When Ni(OH)2 (beta, brucite type, P-3m1) is measured, the ordered moment is 2 μB (powder, for Ni, neutron diffraction). With r2SCAN+rVV10, we obtain for Ni(OH)2 [R-3m] a maximum magnetic moment on an individual atom of 1.67 μ_B, a magnetic polarization J of 0.00 T and an energy by which FM order is favored over the best competing order of -2 meV per magnetic atom.

With DFT (r2SCAN), we obtain for CrThAsO [P4/nmm] a crystal density of 8.89 g/cm³, a formation energy with respect to competing phases of -22 meV/atom, a cohesive energy per atom of 5.90 eV atom⁻¹ and a density of states at the Fermi level of 0.09 per eV per atom.

Calculations on MgScSi [P-62m] with DFT (r2SCAN) yield a magnetic moment of 0.29 μB per atom.

With DFT (r2SCAN), we obtain for Mo4In17S32 [Cmm2] (remark: the magnetic order is undecided) a maximum magnetic moment on an individual atom of 0.18 μ_B and a magnetic polarization J of 0.01 T.

Calculations on Cs2TeO3 [P3m1] with r2SCANh yield a computed band gap of 3.55 eV.

As measured, CrSi (P213) has a volume of 12.33 Å³/atom (diffraction). With DFT (r2SCAN), we obtain for B20 CrSi an atomic volume of 12.3 Å³/atom.

In the lab, Pd3Zr (P63/mmc) shows a volume of 15.74 Å³/atom (diffraction). Calculations on Pd3Zr [Pm-3m] with DFT (r2SCAN) yield an atomic volume of 16.0 Å³/atom.

Experiment gives Cs2O (R-3m) a smallest direct gap of 2.2 eV (powder, 4.2 K, optical absorption). Calculations on Cs2O [Pnnm] with hybrid DFT (HSE06) yield a computed smallest direct gap of 2.52 eV.

With r2SCAN+rVV10, we obtain for Bi2CaIBr3 [P21/m] a magnetic moment of 0.00 μB per atom.

Calculations on LiBe(SO4)F [P-1] with hybrid DFT (HSE06) yield a formation enthalpy of -2.22 eV atom⁻¹.

Calculations on IrSi3P3 [Cm] with DFT (r2SCAN) yield an electronic contribution to the dielectric constant from r2SCAN of 13.35.

Calculations on MgBaGe [Pnma] with DFT (PBE) yield a formation enthalpy of -0.51 eV atom⁻¹.

With DFT (r2SCAN), we obtain for PdFe [Pmmm] a formation enthalpy of -0.08 eV atom⁻¹.

Calculations on CdF2·2H2O [C2/m] with r2SCAN+D4 yield an atomic volume of 9.7 Å³/atom.

Calculations on Ni2Th2Ca [P63/mmc] with r2SCAN+rVV10 yield an atomic volume of 27.9 Å³/atom.

Calculations on Ag3AsSe3 [R3c] with DFT (r2SCAN) yield a crystal density of 6.29 g/cm³, a formation energy with respect to competing phases of 11 meV/atom and a cohesive energy per atom of 2.86 eV atom⁻¹.

Calculations on Tl5V2Cl9 [F222] with r2SCAN+rVV10 yield a maximum magnetic moment on an individual atom of 2.32 μ_B, a magnetic polarization J of 0.00 T and an energy by which FM order is favored over the best competing order of -209.3 meV per magnetic atom.

Calculations on SiPH6Br [Cm] with r2SCAN+D4 yield an atomic volume of 15.0 Å³/atom.

With DFT (r2SCAN), we obtain for LaThTaO6 [C2] an atomic volume of 14.2 Å³/atom.

With DFT (r2SCAN), we obtain for Li4N3Cl3 [C2/m] an atomic volume of 14.6 Å³/atom.

Calculations on Co2K5S6 [C2/m] with DFT (PBE) yield a crystal density of 2.18 g/cm³, a formation energy with respect to competing phases of 48 meV/atom, a cohesive energy per atom of 3.32 eV atom⁻¹ and a density of states at the Fermi level of 0.72 per eV per atom.

With DFT (PBE), we obtain for Fe2ScSi2 [I4/mmm] a crystal density of 5.06 g/cm³, a formation energy with respect to competing phases of 69 meV/atom, a cohesive energy per atom of 5.24 eV atom⁻¹ and a density of states at the Fermi level of 0.76 per eV per atom.

Calculations on LiN [I-4m2] with DFT (r2SCAN) yield a formation enthalpy of -0.36 eV atom⁻¹.

With r2SCAN+rVV10, we obtain for ThFe2Br [P-3m1] (remark: the magnetic order is undecided) a maximum magnetic moment on an individual atom of 2.75 μ_B, a magnetic polarization J of 0.53 T, a Fermi-level spin polarization magnitude of 35 % and an energy by which FM order is favored over the best competing order of 0.0 meV per magnetic atom.